Computed values

Q: What does r2SCAN give for CeSnO4 (P4/nmm) (2/2 superlattice)?
A: The formation energy from the elements is -2.6 eV atom⁻¹.

Q: What does r2SCAN give for Nb2Co2SiGe (Pmc2_1) (4/4 superlattice)?
A: The formation energy from the elements is -0.6 eV atom⁻¹.

Task: estimate the HSE06 result for Zr3Ta3Ir2 (R32) (remark: doubtful: it includes the strain energy of another functional's geometry).
Answer: formation energy from the elements -0.5 eV atom⁻¹

Task: estimate the r2SCAN result for W4B3C3 (Amm2) (1/1 superlattice).
Answer: calculated VBM–CBM gap 0.0 eV

Task: estimate the r2SCAN result for BaAu2AlGa (P2_1/m) (2/2 superlattice).
Answer: atomic volume 23 Å³ per atom

Task: estimate the HSE06 result for YSn (Cmcm).
Answer: density of states within about 0.4 eV of the Fermi energy 0.437 states/eV per atom

Task: estimate the vdW-DF2 result for Ni4CuAgPb2 (P2_1/m) (2/2 superlattice) (remark: doubtful: it includes the strain energy of another functional's geometry).
Answer: formation energy from the elements 0.4 eV atom⁻¹

Q: What does r²SCAN+D3(BJ) give for TiSnS4 (C2/m)?
A: The atomic volume is 21 Å³ per atom.

Q: What does PBEsol give for Cu4InSb (F-43m)?
A: The atomic volume is 15 Å³ per atom.

Q: What does PBEsol+DMFT give for WCr2 (Fd-3m)?
A: The maximum long-time d-shell magnetic moment in the paramagnetic phase is 0.268 μ_B, the largest instantaneous d-electron local moment is 1.939 μ_B and the quasiparticle mass renormalisation is 1.176.

Q: What does PBEsol+D3 give for BaSrCaMg (P4mm) (1 + 1 superlattice)?
A: The atomic volume is 42 Å³ per atom.

Q: What does HSE06 give for AuAlZn (P4/nmm) (1/1 superlattice) (remark: doubtful: it includes the strain energy of another functional's geometry)?
A: The formation energy from the elements is -0.3 eV atom⁻¹.

Q: What does r2SCAN give for Sr2AlInSn3 (C2/m) (2/2 superlattice)?
A: The mean bond length at the In site for 9-fold coordination is 3.269 Å and the mean bond length at the Al site for 9-fold coordination is 3.227 Å.

Task: estimate the PBEsol result for ZrTiMn2Co2Ga2 (P-4m2) (1 + 1 superlattice).
Answer: magnetic moment per atom 0.2 μ_B/atom

Task: estimate the SevenNet-0 (machine-learned potential) result for Hg5ZnSe2Te4 (P3m1).
Answer: bulk modulus B 36 GPa

Task: estimate the SevenNet-l3i5 (machine-learned potential) result for NdGa2Sb (P4/mmm).
Answer: formation energy from the elements -0.5 eV atom⁻¹

Q: What does SevenNet-l3i5 (machine-learned potential) give for ZrSnS2TeSe (Cc) (1/1 superlattice)?
A: The VRH shear modulus G is 13.10 GPa, the Young's modulus (Voigt–Reuss–Hill average) is 34.13 GPa, the maximum zone-centre vibrational frequency of the computational cell is 296.4 cm⁻¹, the Voigt-Reuss-Hill Poisson ratio ν_VRH is 0.303, the isotropic aggregate VP is 3.093 km s⁻¹ and the vt (polycrystal) is 1.645 km s⁻¹.

Q: What does PBEsol give for AlGaTeSSe (Pc) (2/2 superlattice)?
A: The formation energy from the elements is -0.6 eV atom⁻¹.

Q: What does r2SCAN give for PbZr3 (I4/mmm)?
A: The formation energy from the elements is -0.2 eV atom⁻¹.

Task: estimate the HSE06 result for VWO4 (Pmn2_1) (2/2 superlattice).
Answer: calculated VBM–CBM gap 0.0 eV

Q: What does AM05 give for powellite (calcium molybdate) (remark: doubtful: it includes the strain energy of another functional's geometry)?
A: The formation energy from the elements is -2.5 eV atom⁻¹.
Measurements on CaMoO4 (I41/a) find a formation enthalpy of -1541.4 kJ/mol (single crystal, 298 K).

Task: estimate the r2SCAN result for Fe3Pt (Pmmn).
Answer: calculated VBM–CBM gap 0.0 eV

Q: What does LDA give for HfTiAg2 (P21/m) (4 + 4 superlattice) (remark: doubtful: it includes the strain energy of another functional's geometry)?
A: The formation energy from the elements is -0.1 eV atom⁻¹.

Q: What does PBEsol give for Ca2Ir2In (Immm)?
A: The formation energy from the elements is -0.4 eV atom⁻¹.

Task: estimate the PBEsol result for HfTiO (P2/c) (2 + 2 superlattice).
Answer: density of states within about 0.4 eV of the Fermi energy 0.369 states/eV per atom

Task: estimate the r2SCAN result for Ti4CrMoCo2 (P4/mmm) (1 + 1 superlattice).
Answer: magnetic moment per atom 0.3 μ_B/atom

Task: estimate the PBEsol result for Li2Nb2FeRuPb2 (P-4m2) (1/1 superlattice).
Answer: atomic volume 15 Å³ per atom

Q: What does optB86b-vdW give for Ti2CrWMn2 (P4mm) (1/1 superlattice)?
A: The formation energy from the elements is -0.2 eV atom⁻¹.

Q: What does BLYP+U give for wurtzite zinc sulfide (P6_3mc)?
A: The atomic volume is 21 Å³ per atom.
When it is measured, the volume is 19.81 Å³/atom (diffraction).

Q: What does LAK give for Nb2Ir3Ru3 (P-6m2) (1 + 1 superlattice) (remark: doubtful: it includes the strain energy of another functional's geometry)?
A: The formation energy from the elements is -0.5 eV atom⁻¹.

Task: estimate the r2SCAN result for ZrTiTe2 (P-6m2) (2/2 superlattice).
Answer: calculated density 7.175 g cm⁻³, mean nearest-neighbor separation 2.849 Å, unit-cell edge length a 3.745 Å, lattice parameter c 15.02 Å, mean bond length at the Zr site for 6-fold coordination 2.921 Å and mean bond length at the Ti site for 6-fold coordination 2.809 Å

Q: What does PBEsol give for tin disulfide (I-42d)?
A: The hole conductivity effective mass (directional harmonic mean) is 0.558 mₑ.